Simulation summary

At the r²SCAN+U level, SrPbTi2O6 (Amm2) shows a shear modulus G of 70 GPa and a Young modulus of 174 GPa.

At the r2SCAN level, Cr₂DySi₂C (P4/mmm, No. 123) shows a shear modulus G of 107 GPa and a Young modulus of 262 GPa.

At the r²SCAN+rVV10 level, rock-salt SnTe (Fm-3m) shows a shear modulus G of 32 GPa and a Young modulus of 78 GPa. Measurements on it find a shear modulus of 20.8 GPa (isotropic average of measured elastic constants) and a Young's modulus of 51.2 GPa (ultrasonic pulse echo).

At the r²SCAN+rVV10 level, Ge5Se4S (C2/m) shows a shear modulus G of 51 GPa and a Young modulus of 122 GPa.

According to r²SCAN+rVV10, Pb₂Rb₂Te₃ (C2/c, No. 15) has a shear modulus G of 9 GPa and a Young modulus of 23 GPa.

At the r2SCAN level, MoCoB (Pnma) shows a shear modulus G of 195 GPa and a Young modulus of 489 GPa.

According to r²SCAN+rVV10, Ta₃S₂ (I4/mmm, No. 139) has a shear modulus G of 64 GPa and a Young modulus of 151 GPa.

At the r2SCAN level, Fe2CoB2 (P4/mbm) shows a shear modulus G of 156 GPa and a Young modulus of 386 GPa.

At the r²SCAN+U level, thortveitite-type Mn₂As₂O₇ shows a shear modulus G of 43 GPa and a Young modulus of 114 GPa.

At the r²SCAN+rVV10 level, In₂AgTe₃I (Cm, No. 8) shows a shear modulus G of 10 GPa and a Young modulus of 27 GPa.

At the r2SCAN level, Ca3Al3SbSi2O14 (P321) shows a shear modulus G of 50 GPa and a Young modulus of 131 GPa.

According to r²SCAN+rVV10, Th₂Cs₂Se₅ (Cmce, No. 64) has a shear modulus G of 18 GPa and a Young modulus of 47 GPa.

According to r²SCAN+U, CuPtF6 (P-1) has a shear modulus G of 21 GPa and a Young modulus of 54 GPa.

At the r2SCAN level, antifluorite Li₂O shows a shear modulus G of 76 GPa and a Young modulus of 177 GPa. As measured, it has a Young's modulus of 140 GPa (ceramic).

According to r2SCAN, In₅Co₄Fe (P4/mmm, No. 123) has a shear modulus G of 59 GPa and a Young modulus of 148 GPa.

According to r²SCAN+rVV10, Cu2MgSiSe4 (Pmn21) has a shear modulus G of 25 GPa and a Young modulus of 67 GPa.